Computed values

Within r2SCAN, alpha-ZnP2 (+3% shear strain between [001] and [100]) (remark: without LO-TO splitting) is found to have a highest-frequency Γ mode without LO–TO splitting of 482 cm^-1. Within r2SCAN, K2RuBr6 (Fm-3m) (remark: doubtful: the run may have ended in a false, metastable or unconverged electronic or spin state; without LO-TO splitting) is found to have a highest-frequency Γ mode without LO–TO splitting of 228 cm^-1. GaBiO3 (Cm) (at 9 GPa) was studied in r2SCAN+D3(BJ)-ATM (remark: without LO-TO splitting), where its highest-frequency Γ mode without LO–TO splitting equals 697 cm^-1. AlInO3 (C2/m) was studied in rVV10 (remark: without LO-TO splitting), where its highest-frequency Γ mode without LO–TO splitting equals 741 cm^-1. Within CHGNet 0.3.0 (machine-learned potential), Ag2Au (C2/m) (remark: without LO-TO splitting) is found to have a highest-frequency Γ mode without LO–TO splitting of 119 cm^-1. Within PBEsol, C15 Cr2Nb (+1% biaxial strain in the (001) plane) (remark: without LO-TO splitting) is found to have a highest-frequency Γ mode without LO–TO splitting of 410 cm^-1. Within r2SCAN+D3(BJ), TaS2 (R-3m) (-1.6% uniaxial strain along [1-100]) (remark: without LO-TO splitting) is found to have a highest-frequency Γ mode without LO–TO splitting of 385 cm^-1. When unstrained TaS2 (2H, P63/mmc) is measured, the highest zone-centre phonon is 400 cm⁻¹ (Raman spectroscopy). Al4BP5 (R3m) was studied in PET-OMAD-S (machine-learned potential) (remark: without LO-TO splitting), where its highest-frequency Γ mode without LO–TO splitting equals 699 cm^-1. TiPt5 (Cmmm) (on the lattice of TiRu5) was studied in PBEsol (remark: without LO-TO splitting), where its highest-frequency Γ mode without LO–TO splitting equals 274 cm^-1. Within MACE-MPA-0 (machine-learned potential), Mo5NbTa2 (C2/m) (remark: without LO-TO splitting) is found to have a highest-frequency Γ mode without LO–TO splitting of 238 cm^-1. Ga2Ti3Zr3P (P-62m) was studied in PBEsol (remark: without LO-TO splitting), where its highest-frequency Γ mode without LO–TO splitting equals 409 cm^-1. Within LDA, NiAlP (F-43m) (remark: without LO-TO splitting) is found to have a highest-frequency Γ mode without LO–TO splitting of 326 cm^-1.